F2HTl (R-3m, no. 166) by PET-MAD-S 1.6 (machine-learned potential) (remark: without LO-TO splitting) → top zone-centre optical mode 1381 1/cm
C2F6S (P21/m, no. 11), at 1 GPa by r²SCAN+D3(BJ) (remark: without LO-TO splitting) → top zone-centre optical mode 1832 1/cm
CCo2RuSc (P4/mmm, no. 123), +2% biaxial strain in the (001) plane, other dimensions held by PET-OMat-S (machine-learned potential) (remark: without LO-TO splitting) → top zone-centre optical mode 544 1/cm
PdTa2 (I4/mcm, no. 140) by EAM (force field) (remark: without LO-TO splitting) → top zone-centre optical mode 253 1/cm
Ga2GeS (I-42d) by PET-MAD-S 1.6 (machine-learned potential) (remark: without LO-TO splitting) → top zone-centre optical mode 303 1/cm
AgAlTe4Zn2 (I-42m, no. 121), at 1.5 GPa by r²SCAN (remark: without LO-TO splitting) → top zone-centre optical mode 323 1/cm
Se3Ta2 (P21/m, no. 11) by GGA-PBEsol (remark: without LO-TO splitting) → top zone-centre optical mode 284 1/cm
Mo3S3Se2Te (Cm, no. 8), +1.5% biaxial strain in the (001) plane, other dimensions held by rVV10 (remark: without LO-TO splitting) → top zone-centre optical mode 391 1/cm
MoPd4 (R-3m), +1.5% biaxial strain in the (0001) plane by r²SCAN (remark: without LO-TO splitting) → top zone-centre optical mode 240 1/cm
HfSiO4 (I41/amd), +3% shear strain between [110] and [001] by GGA-PBEsol (remark: without LO-TO splitting) → top zone-centre optical mode 1018 1/cm; vs experiment: unstrained HfSiO4 (I41/amd): highest zone-centre phonon 1018 cm⁻¹ (Raman spectroscopy)
O6PbSnTi2 (R3m, no. 160) by r²SCAN (remark: doubtful: the cells may differ in a second way, such as a distortion that only some of them made, so their differences needn't come from the stated change; without LO-TO splitting) → top zone-centre optical mode 805 1/cm
Ag4ScZr3 (I4mm, no. 107) by MACE-MPA-0 (machine-learned potential) (remark: without LO-TO splitting) → top zone-centre optical mode 214 1/cm
MgPb2S3 (Immm, no. 71) by GGA-PBEsol (remark: without LO-TO splitting) → top zone-centre optical mode 248 1/cm
Ge3Sn (R-3m, no. 166), +3% uniaxial strain along [11-20], other dimensions held by GGA-PBEsol (remark: without LO-TO splitting) → top zone-centre optical mode 256 1/cm
tetragonal YC2 (I4/mmm), -2% uniaxial strain along [110] by N12 (remark: without LO-TO splitting) → top zone-centre optical mode 1709 1/cm
Al3C2NTi6 (Cm, no. 8), +2.4% biaxial strain in the (010) plane, other dimensions held by r²SCAN (remark: without LO-TO splitting) → top zone-centre optical mode 671 1/cm
Ti3Cu2Pd (P4/mmm) by GGA-PBEsol (remark: without LO-TO splitting) → top zone-centre optical mode 249 1/cm
HfP4Ta3 (Pm-3m, no. 221) by GGA-PBEsol (remark: without LO-TO splitting) → top zone-centre optical mode 380 1/cm
MgO5PbZr (P-1, no. 2) by SevenNet-0 (machine-learned potential) (remark: without LO-TO splitting) → top zone-centre optical mode 639 1/cm
Mo2S8TaV (Pmm2, no. 25) by r²SCAN+D3(BJ) (remark: without LO-TO splitting) → top zone-centre optical mode 430 1/cm
Zr2PdH2 (I4/mmm) by SevenNet-0 (machine-learned potential) (remark: without LO-TO splitting) → top zone-centre optical mode 1162 1/cm
AgCNO (Cmcm, no. 63), +1.6% biaxial strain in the (010) plane, other dimensions held by HSE06+D3 (remark: doubtful: it relaxed to a cell whose proportions differ from the given one's by over 8%; without LO-TO splitting) → top zone-centre optical mode 2282 1/cm
Mn3Si4 (I4/mmm, no. 139) by GGA-PBEsol (remark: without LO-TO splitting) → top zone-centre optical mode 481 1/cm
As3PSe6 (Pm, no. 6) by r²SCAN+D3(BJ) (remark: without LO-TO splitting) → top zone-centre optical mode 346 1/cm
GeOSr3 (Imma, no. 74), on the lattice of Ba3GeO by GGA-PBEsol (remark: without LO-TO splitting) → top zone-centre optical mode 245 1/cm
Al2GaNP2 (Imm2, no. 44), at 4.5 GPa by GGA-PBEsol (remark: without LO-TO splitting) → top zone-centre optical mode 723 1/cm
hexagonal Pd2Ge (P-62m) by r²SCAN (remark: without LO-TO splitting) → top zone-centre optical mode 237 1/cm
BaPdSn (P63/mmc, no. 194) by r²SCAN (remark: without LO-TO splitting) → top zone-centre optical mode 175 1/cm
CsAcSe2 (P63/mmc), -0.8% biaxial strain in the (11-20) plane by GGA-PBEsol (remark: without LO-TO splitting) → top zone-centre optical mode 165 1/cm
InN2Sc (P3m1, no. 156), at 12 GPa by GGA-PBEsol (remark: without LO-TO splitting) → top zone-centre optical mode 598 1/cm
Mg2BN2Br (C2/c), at 4 GPa by GGA-PBEsol (remark: without LO-TO splitting) → top zone-centre optical mode 1773 1/cm
Al2B6Zn (P6/mmm, no. 191) by GGA-PBEsol (remark: without LO-TO splitting) → top zone-centre optical mode 950 1/cm